NiAuIn2 [P2/m]
functional: PBE
remark: doubtful: it includes the strain energy of another functional's geometry
formation enthalpy: -0.16 eV atom⁻¹

intermetallic CoCu [Pm-3m]
functional: PBEsol
formation enthalpy: 0.27 eV atom⁻¹

barium lead zirconium oxide (BaPbZr₂O₆) [P4/mmm]
functional: LDA
formation enthalpy: -3.31 eV atom⁻¹

intermetallic Zr₆CoZn [Pm-3]
functional: PBEsol
formation enthalpy: -0.06 eV atom⁻¹

YTiO3 [Pm-3m]
functional: PBEsol
formation enthalpy: -3.12 eV atom⁻¹

BaZrS3 [P63/mmc]
functional: PBEsol
formation enthalpy: -1.83 eV atom⁻¹

indium oxide (In₂O₃) [C2/m]
functional: PBE
remark: doubtful: it includes the strain energy of another functional's geometry
formation enthalpy: -1.47 eV atom⁻¹
measured: In2O3 (cubic, Ia-3): formation enthalpy = -925.79 kJ/mol (298.15 K)

strontium aluminum hafnium oxide (SrAl₂HfO₆) [Imm2]
functional: LDA
remark: doubtful: it includes the strain energy of another functional's geometry
formation enthalpy: -3.57 eV atom⁻¹

InGaAsSb [Pmm2]
functional: PET-OMat-S (machine-learned potential)
formation enthalpy: -0.16 eV atom⁻¹

sodium niobate (NaNbO₃) [Pm-3m]
functional: PBEsol
formation enthalpy: -2.54 eV atom⁻¹
measured: NaNbO3 (Pbcm): formation enthalpy = -1315.9 kJ/mol (298 K)

intermetallic CuZr [Cmcm]
functional: PBEsol
formation enthalpy: -0.14 eV atom⁻¹

calcium tin sulfide (CaSnS₃) [R3m]
functional: PBE
formation enthalpy: -0.78 eV atom⁻¹

L12 ZnPt3 [Pm-3m]
functional: PBE
formation enthalpy: -0.32 eV atom⁻¹

HZO (HfZrO₄) [Pmmn]
functional: r2SCAN+rVV10
formation enthalpy: -3.80 eV atom⁻¹

hafnium titanate (HfTiO₄) [I-4m2]
functional: r2SCAN
remark: doubtful: it includes the strain energy of another functional's geometry
formation enthalpy: -3.59 eV atom⁻¹
measured: HfTiO4 (orthorhombic alpha-PbO2 type, disordered, Pbcn): formation enthalpy = -2034 kJ/mol (powder, 298 K, oxide-melt solution calorimetry with tabulated oxide enthalpies)

B1 zinc oxide
functional: SevenNet-0 (machine-learned potential)
remark: doubtful: it includes the strain energy of another functional's geometry
formation enthalpy: -1.33 eV atom⁻¹
measured: ZnO (zincite, P63mc): formation enthalpy = -348 kJ/mol (298 K)